r²SCAN+SOC run on PtPd6Au2 (C2/m) finished: density of states within about 0.2 eV of the Fermi level = 1.354 states/eV per atom
DFT-HSE06 run on BaEr2NiO5 (Immm) finished: largest spin moment on one atom = 2.974 μB; vs observed: ordered moment = 7.9 μB (for Er, 4 K, neutron powder diffraction)
DFT-HSE06 run on Al2BAs3 (Imm2), (010) surface, 11.4 Å film finished: mean distance to the nearest neighbour = 2.224 Å, distance between the film's outermost nuclei = 9.601 Å, shortest distance between two atoms = 2.101 Å
DFT-r2SCAN run on cubic NaAu3TiTe4 (P-43m, no. 215), Na_Au (q = 0), relative to the pure elements, supercell of 36 atoms finished: formation energy = -1.17 eV
DFT (LDA) run on alpha-TeO2 (P41212), Ta substituting for Te, 1 in 8 finished: calculated widest gap near the Fermi level = 2.033 eV, calculated gap between filled and empty levels = 0.000 eV; vs observed: undoped TeO2 (P41212): optical gap = 3.5 eV
DFT-r2SCAN run on tetragonal MgRh2In (P4/mmm, no. 123), V_Mg (q = 0), periodic cell with 32 atoms finished: density of states within about 0.4 eV of the Fermi level = 0.432 states/eV per atom
HSE06+D3(BJ) run on trigonal P (P-3m1, no. 164), 2D slab, 1L finished: ionization energy = 6.69 eV
DFT-r2SCAN run on CoCuSn2 (P-3m1), (10-10) surface, 3.4 Å film finished: surface energy = 0.92 J/m²
DFT-r2SCAN run on CaAuAgIn (F-43m), neutral Ca vacancy, 32-atom cell finished: density of states within about 0.4 eV of the Fermi level = 0.384 states/eV per atom
mTASK run on zincblende MgSe, Hf_Mg, substituted fraction x = 1/27 finished: net spin moment of the cell = 1.982 μB, largest spin moment on one atom = 1.395 μB
r²SCAN+SOC run on monoclinic Tl2Pb2Se3(110) slab (C2/m, no. 12), film 8.2 angstroms in thickness finished: ionization energy = 4.79 eV
DFT-PBEsol run on orthorhombic ScPtAl(001) slab (Pnma, no. 62), film 7.5 angstroms in thickness finished: surface energy = 1.75 J/m²
DFT-PBEsol run on tetragonal CrAu8(110) slab (I4/mmm, no. 139), film 12.2 angstroms in thickness finished: density of states within about 0.2 eV of the Fermi level = 0.378 states/eV per atom, spin polarisation near the Fermi level = 10.73 %, largest spin moment on one atom = 3.652 μB
r²SCAN+SOC run on hexagonal Hf2InN (P6_3/mmc, no. 194), Hf_In (q = 0), relative to the pure elements, supercell of 32 atoms (remark: doubtful: it includes the strain energy of another functional's geometry) finished: formation energy = 0.67 eV
rev-vdW-DF2 run on monoclinic Hf2Sn3S9Se (Cm, no. 8), 2D slab, 2 ML finished: electron affinity = 5.57 eV
DFT-r2SCAN run on InAlPSb (P21/m), (001) surface, 9.7 Å film finished: surface energy = 0.30 J/m²
DFT-r2SCAN run on V3C, slab model of the (100) surface, ≈8 Å thick, V → W substitution at the outermost V sites finished: density of states within about 0.2 eV of the Fermi level = 0.571 states/eV per atom
DFT-PBEsol run on monoclinic Pb3Sn3S4Te2 (Cm, no. 8) finished: lattice constant a = 7.359 Å, lattice constant b = 4.248 Å, lattice constant c = 20.72 Å, density = 6.980 g/cm³, mean distance to the nearest neighbour = 2.936 Å, mean distance from Te to its 6 nearest neighbours = 3.132 Å
r²SCAN+D4 run on AgBi2O3F (P21/m), (010) surface, 3.5 Å film finished: surface energy = 0.44 J/m²
DFT (LDA) run on monoclinic GaAlP2(001) slab (P2_1/m, no. 11), film 19.3 angstroms in thickness (remark: doubtful: it includes the strain energy of another functional's geometry) finished: surface energy = 0.61 J/m²
DFT-HSE06 run on 8H-SiC, Se_C (site 4 of 4), Se doping level: 12.5% (remark: doubtful) finished: net spin moment of the cell = 0.159 μB, largest spin moment on one atom = 0.064 μB
LDA+U run on cubic Cs2LiCoC6N6 (Fm-3m, no. 225), C_i (q = 0), periodic cell with 32 atoms finished: net spin moment of the cell = 2.001 μB, largest spin moment on one atom = 0.900 μB
DFT-r2SCAN run on monoclinic AuAg2Sn4(001) slab (C2/m, no. 12), film 11.0 angstroms in thickness finished: surface energy = 0.60 J/m²
r²SCAN+D3(BJ) run on triclinic Zn4STe3 (P1, no. 1), V_Te (q = 0) (site 2 of 3), relative to the pure elements, supercell of 32 atoms finished: formation energy = 3.47 eV
DFT-r2SCAN run on orthorhombic LaO2(010) slab (Immm, no. 71), film 13.2 angstroms in thickness finished: surface energy = 0.62 J/m²
DFT-r2SCAN run on tetragonal KNaMg2Bi2 (P4mm, no. 99), Mg_Na (q = 0), periodic cell with 24 atoms finished: mean outward shift of the defect site's first shell of neighbours = -0.027 Å, largest shift of a host atom = 0.046 Å
DFT-HSE06 run on tetragonal Sr14CaMg (P4/mmm, no. 123), Ca_Sr (q = 0) (site 3 of 5), periodic cell with 32 atoms finished: density of states within about 0.4 eV of the Fermi level = 1.030 states/eV per atom
DFT-PBEsol run on CeCu2Si2, slab model of the (100) surface, ≈8 Å thick, Ce → Y substitution at the outermost Ce sites finished: work function = 4.27 eV
HISS run on tetragonal TaPd(110) slab (P4/mmm, no. 123), film 7.9 angstroms in thickness (remark: doubtful: it includes the strain energy of another functional's geometry) finished: surface energy = 2.61 J/m²
DFT-PBEsol run on FeRhNi2 (P4/mmm), Cu substituting for Fe, 25% Cu finished: lattice constant a = 3.566 Å, lattice constant c = 3.620 Å, mean distance from the doped site to its 12 nearest neighbours = 2.545 Å, change in volume per atom = -0.414 %
r²SCAN+rVV10 run on Na2TlPS4 (I-42m) (remark: doubtful) finished: hole mass (harmonic mean over directions) = 0.744 m_e
DFT-r2SCAN run on rhombohedral CsO3Cl (R3m, no. 160) finished: volume = 19.4 Å³ per atom; vs observed: volume = 19.67 Å³/atom (298 K, diffraction)